First-principles data

[BEEF-vdW] sigma-phase AlTa2: average volume per atom = 17.2 Å³/atom
[r²SCAN+rVV10] cubic tantalum carbide: polycrystalline shear modulus G = 236 GPa, orientation-averaged Young's modulus = 576 GPa, effective isotropic Poisson ratio = 0.223, elastic constant C11 = 771 GPa, elastic constant C12 = 134 GPa, elastic constant C13 = 134 GPa; vs lab value: shear modulus 220 GPa (B1, 300 K), Young's modulus 550 GPa, Poisson's ratio 0.24 (298 K), C11 595 GPa (B1, single crystal, ultrasonics), C12 150 GPa (B1, single crystal, neutron data)
[vdW-DF-cx] hexagonal terbium indate [P6_3cm]: average volume per atom = 14.1 Å³/atom; vs lab value: volume 14.14 Å³/atom (273 K, diffraction)
[r²SCAN-L] rutile magnesium fluoride (remark: without LO-TO splitting): highest optical phonon frequency at Γ = 518 cm^-1; vs lab value: highest zone-centre phonon 515 cm⁻¹ (polarized Raman scattering at room temperature)
[LDA] cubic Laves phase Mo2Hf: formation energy per atom = -0.15 eV atom⁻¹; vs lab value: formation enthalpy -19.2 kJ/mol (powder, high-temperature direct synthesis calorimetry)
[r²SCAN+rVV10] fcc copper: average volume per atom = 11.3 Å³/atom; vs lab value: volume 11.60 Å³/atom (diffraction)
[PBE+D3] Tl2CdSnSe4 [I-42m]: formation energy per atom = -0.45 eV atom⁻¹
[r²SCAN+D4] Nd2Te3 [Pnma]: average volume per atom = 32.7 Å³/atom; vs lab value: volume 31.72 Å³/atom (153 K, diffraction)
[PET-MAD (a learned potential that was trained on r²SCAN), at its own relaxed structure and not DFT's] CrB-type PtZr: average volume per atom = 19.2 Å³/atom; vs lab value: PtZr (Pm-3m): volume 18.13 Å³/atom (diffraction)
[r²SCANh] cubic Sc2O3 [Ia-3]: a-axis lattice constant = 9.819 Å; vs lab value: a = 9.845 Å (cubic)
[OFR2] Hg3AsS4Br [P63mc]: calculated minimum direct band gap = 1.79 eV
[vdW-DF-cx] barium zinc oxysulfide (BaZnOS) [Cmcm]: average volume per atom = 19.0 Å³/atom; vs lab value: volume 19.47 Å³/atom (240 K, diffraction)
[B3LYP] orthorhombic lanthanum indate [Pnma]: formation energy per atom = -2.71 eV atom⁻¹
[PBE] In4P6S18 [P2_1/c]: average volume per atom = 26.6 Å³/atom; vs lab value: volume 22.39 Å³/atom (diffraction)
[rVV10] SrB6 [Pm-3m]: a-axis lattice constant = 4.195 Å; vs lab value: a = 4.199 Å (cubic)
[BEEF-vdW] MnNa2Ge2Se6 [I4/mcm]: average volume per atom = 28.1 Å³/atom; vs lab value: volume 26.19 Å³/atom (153 K, diffraction)
[r²SCAN+rVV10] RbClO3 [R3m]: a-axis lattice constant = 6.022 Å, cell length c = 7.898 Å; vs lab value: a = 6.092, c = 8.173 Å (diffraction)
[revPBE] Be [P63/mmc] (remark: without LO-TO splitting): highest optical phonon frequency at Γ = 679 cm^-1
[HSE06+D3] CsBa2SnS4Cl [P21/c]: calculated band-gap energy = 3.86 eV; vs lab value: CsBa2SnS4Cl (α, monoclinic): band gap 2.6 eV
[RPBE] Th2Se5 [Pbcn]: a-axis lattice constant = 8.081 Å, unit-cell edge length b = 10.852 Å, cell length c = 8.089 Å; vs lab value: a = 7.922, b = 10.716, c = 7.938 Å (diffraction, on the paper's own axes)
[HSE06] griceite (lithium fluoride): calculated minimum direct band gap = 11.49 eV; vs lab value: band gap 13.6 eV (direct, at zone centre)
[r²SCAN+rVV10] D024 ZrPd3 [P63/mmc]: formation energy per atom = -0.85 eV atom⁻¹; vs lab value: formation enthalpy -338 kJ/mol, or -0.875 eV per atom
[PBE] GaZrPd2 [Fm-3m]: formation energy per atom = -0.72 eV atom⁻¹
[r2SCAN] tetragonal cerium dicarbide: formation energy per atom = -0.31 eV atom⁻¹; vs lab value: formation enthalpy -0.335 eV/atom (tetragonal, 298 K)